DFT results

We ran PBE on trigonal ordered AlAs0.5P0.5 in P3m1 and found that its formation energy is -0.55 eV per atom.

We ran rev-vdW-DF2 on InAlSeTe in P3m1 (remark: doubtful) and found that its lattice constant c is 17.12 Å.

We ran PBE+D3(BJ) on trigonal WSSe in P-3m1 and found that its volume is 18.6 Å³ per atom.

We ran MACE-MPA-0 (machine-learned potential) on tetragonal KLaSn2O6 in P4/mmm ((001) plane strained biaxially by +0.5%) and found that its energy relative to the unstrained cell is 0.602 meV/atom and its mean in-plane stress, positive in tension is 1.389 GPa.

When zinc blende GaN in F-43m is calculated with PBEsol, the lattice constant a is 4.499 Å, the density is 6.107 g/cm³ and the mean distance to the nearest neighbour is 1.948 Å. As measured, GaN (F-43m) has a = 4.5 Å (cubic) and a density of 6.095 g/cm³ (zincblende).

When Hg2SSe in P3m1 is calculated with SevenNet-0 (machine-learned potential), the volume is 28.9 Å³ per atom.

We ran PBE on cubic Mn3Al in Fm-3m (remark: not the ground state) and found that its volume is 11.6 Å³ per atom.

When rhombohedral TaWMoN3 in R3 is calculated with PBE (remark: without LO-TO splitting), the highest zone-center phonon frequency is 540 cm⁻¹.

When TaMoS3Se in P3m1 (+2% biaxial strain in the (0001) plane) is calculated with PBE+D3(BJ), the strain normal to the (0001) plane is -0.565 %.

We ran PBEsol+D3(BJ) on tetragonal ordered ZnS0.6Te0.4 in I-4m2 and found that its calculated smallest direct gap is 1.261 eV.

When orthorhombic SiO2 in Pna21 (uniaxial strain ∥ [001]: +1.2%) is calculated with PBEsol, the mean electron effective mass is 0.54 electron masses. When SiO2 (amorphous) is measured, the electron mass is 0.5 m_e (film, tunnelling effective mass, thermally grown thin oxide, Fowler-Nordheim tunnelling).

We ran r2SCAN on NaCl-type AlP and found that its bulk modulus is 110 GPa. When AlP (F-43m) is measured, the bulk modulus is 95 GPa.

When rhombohedral LiCuH2 in R-3m (initial symmetry C2/m) is calculated with optB88-vdW, the calculated smallest direct gap is 0.781 eV.

When ferroelectric LiTaO3 ((0001) plane strained biaxially by +1.2%) is calculated with PET-OMat-S (machine-learned potential), the volume is 11.0 Å³ per atom. As measured, unstrained LiTaO3 (R3c) has a volume of 10.57 Å³/atom (293 K, diffraction).

We ran LDA on SnSi4C5 in I-4m2 (+1.5% biaxial strain in the (100) plane) (remark: doubtful) and found that its hole mass (harmonic mean over directions) is 0.542 m_e.

We ran PET-OMat-S+D3(BJ) (machine-learned potential) on tetragonal ordered In0.25Ga0.75Sb in P-4m2 and found that its formation energy is -0.06 eV per atom.